DFT results

formula; symmetry; case; measured; functional; result
MgZn4O5; R3m; +4.5% biaxial strain in the (0001) plane, other dimensions held; Mg0.2Zn0.8O (wurtzite, P63mc): band gap = 3.58 eV (film, 300 K, UV-Vis transmittance and reflectance); LDA; calculated band-gap energy 0.6 eV
PtPdSi2; P21/m, No. 11; -; -; SevenNet-l3i5 (machine-learned potential); formation energy per atom -0.6 eV atom⁻¹